Computed values

crystal, space group, case, functional, remark, result, experimental value
As2Pd2Sr, P4/mmm, -, DFT (r2SCAN), -, D_calc 7.39 g/cm³; ΔE vs. competing phases 18 meV per atom; cohesive energy per atom 3.97 eV/atom; total DOS at the Fermi energy 0.26 per eV per atom, -
Al2BeLa2O7, P-421m, -, hybrid DFT (HSE06), -, calculated band gap 6.1 eV, -
SbSeTa8, Pmma, -, DFT (r2SCAN), -, D_calc 13.89 g/cm³; cohesive energy per atom 7.07 eV/atom; total DOS at the Fermi energy 0.681 per eV per atom, -
O9V4, C2/m, -, r²SCAN+U, -, volume 14 Å3/atom, O9V4 (Pnma): volume 11.76 Å³/atom (diffraction)
CoGa2RuY2, Pmc21, -, DFT (r2SCAN), -, shear modulus μ 43 GPa; modulus of elasticity in tension 113 GPa, -
MgZnTe2, I-42d, "neutral Zn vacancy, Zn-rich", DFT (r2SCAN), -, defect formation energy 3.2 eV, -
silver bismuthate, Pn-3, -, DFT (r2SCAN), -, volume 15 Å3/atom, AgBiO3 (R-3): volume 14.81 Å³/atom (diffraction)
Ba2O3Pd, Immm, V_Ba^{0}, r²SCAN+rVV10, -, vacancy-induced Δμ_tot 0.00 μB, -
tungsten diboride, R-3m, -, DFT (PBEsol), -, volume 9 Å3/atom, WB2 (P6/mmm): volume 8.03 Å³/atom (diffraction)
AuTe2Y, Cm, (20-1) face, r²SCAN+rVV10, may be polar, specific surface energy 0.3 J/m2, -
CuMg30BSe32, Cm, -, HSEsol, -, formation energy per atom -1.3 eV/atom, -
AsGe3Ti2, Cmcm, -, DFT (r2SCAN), -, net magnetization 0.0 μ_B/atom, -
Al2As2Ca3P2, C2/c, -, hybrid DFT (HSE06), -, calculated smallest direct gap 1.86 eV, -
MnCoAs2, P-6m2, -, DFT (r2SCAN), -, bulk modulus B0 109 GPa, -
barium peroxide, Pa-3, (110) face, r²SCAN+rVV10, -, ionisation energy 2.7 eV, -
Rb3Mg2ZnAs3, Cmcm, -, HSE06+D3, -, calculated smallest direct gap 1.37 eV; calculated E_gap with SO coupling 1.28 eV; D_calc 3.80 g/cm³; ΔE vs. competing phases 142 meV per atom, -
double perovskite tricalcium tungstate, -, start: r²SCAN, G0W0 from r²SCAN, -, lowest direct QP gap from one-shot GW starting from r2SCAN 5.53 eV; difference between the direct and fundamental band gaps (G0W0 from r2SCAN) 0.24 eV, -
CdF6Mg2, Pbcn, (210) face, r²SCAN+rVV10, -, specific surface energy 0.9 J/m2, -
NiO2Pb, Imma, (001) face, DFT (r2SCAN), -, H2O adsorption energy E_ads from the exchange-correlation functional used in this trial -0.48 eV, -
CoNi3O6, P-1, -, DFT (r2SCAN), -, bulk modulus B0 234 GPa, -
MgNiO3, P-31c, (0001) face, "HSE06, as a correction to r²SCAN+rVV10", -, "HSE06 depth of the valence band maximum below the vacuum level 9.28 eV; EA (HSE06, most stable surface) 6.55 eV", -
paramontroseite vanadium dioxide, -, -, DFT (r2SCAN), -, volume 11 Å3/atom, volume 11.21 Å³/atom (diffraction)
Sr4Sc2O6Te, I4/mmm, -, hybrid DFT (HSE06), -, calculated smallest direct gap 3.26 eV; calculated E_gap with SO coupling 2.98 eV, -
CrN2Re2, Pbcm, -, DFT (r2SCAN), -, maximum on-site magnetic moment 2.36 μB; net magnetization 0.00 T; absolute spin polarisation at the Fermi level 0.00 %; energy of the lowest non-ferromagnetic order relative to the ferromagnetic state -308 meV per magnetic atom, -
AsCuRa4S3, P-3m1, (10-16) face, DFT (r2SCAN), -, ionisation energy 2.8 eV, -
G-phase Co16Sc6Si7, -, -, DFT (r2SCAN), -, net magnetization 0.0 μ_B/atom, -
MgZn3Po4, P-43m, -, r²SCAN+rVV10, -, shear modulus μ 16 GPa; modulus of elasticity in tension 44 GPa, -
La9Pt26B10, I4mm, -, DFT (r2SCAN), -, formation energy per atom -0.9 eV/atom, -
As2Ga4O9, Pbam, (010) face, DFT (r2SCAN), -, ionisation energy 6.7 eV, -
ordered W0.75Mo0.25As2Te2, R3m, -, optB86b-vdW, -, volume 25 Å3/atom, -
Cl2Nd5Zn4, I4/mmm, -, r²SCAN+rVV10, 4f moments left out; the magnetic order is undecided, maximum on-site magnetic moment 0.08 μB; net magnetization 0.02 T; absolute spin polarisation at the Fermi level 10 %; energy of the lowest non-ferromagnetic order relative to the ferromagnetic state 2 meV per magnetic atom, -
GeWO4, C2/m, -, hybrid DFT (HSE06), -, calculated smallest direct gap 1.62 eV; calculated E_gap with SO coupling 1.13 eV, -